First-principles data

| Crystal | Space group | Functional | Remark | Result | experimental value |
|---|---|---|---|---|---|
| Cs2Ag2TiS4 | P42/mcm | rev-vdW-DF2 | - | ΔH_f -1.08 eV per atom | - |
| alpha-BiB3O6 | C2 | r2SCAN0 | - | computed electronic band gap 6.45 eV | band gap = 4.55 eV (single crystal) |
| AlAs | - | optB88-vdW | - | volume per atom 23.3 Å3/atom | volume = 22.67 Å³/atom (diffraction) |
| double perovskite Sr2InNbO6 | P21/c | revPBE+D3 | - | ΔH_f -2.61 eV per atom | - |
| spinel CdCr2Se4 | Fd-3m | MS2 | - | elastic stiffness coefficient c33 99.8 GPa; elastic stiffness coefficient c44 37.9 GPa; elastic stiffness coefficient c66 37.9 GPa | - |
| Pb7O4(BO3)Br3 | C2/c | rev-vdW-DF2 | - | computed electronic band gap 1.79 eV | - |
| fluorite ThO2 | - | vdW-DF2 | - | volume per atom 15.7 Å3/atom | volume = 14.57 Å³/atom (diffraction) |
| Ag2Nb(S2)(P2S6) | Pnma | r2SCAN+rVV10 | - | lattice parameter a 12.211 Å; lattice constant b 26.507 Å; lattice parameter c 6.747 Å | a = 12.219, b = 26.372, c = 6.752 Å (diffraction, on the paper's own axes) |
| Zn2MoO4(TeO3) | P21 | PBE | - | ΔH_f -1.55 eV per atom | - |
| rutile CrO2 | P42/mnm | LDA | - | spin magnetic moment μ_S on the chromium atom 1.64 Bohr magnetons | - |
| rock-salt LaS | - | revPBE | the same as without the splitting, since it is a metal in revPBE | highest Γ phonon frequency (with NAC) 244 cm-1 | - |
| In | I4/mmm | BEEF-vdW | - | bulk modulus B_0 30 GPa | bulk modulus = 41 GPa (298 K) |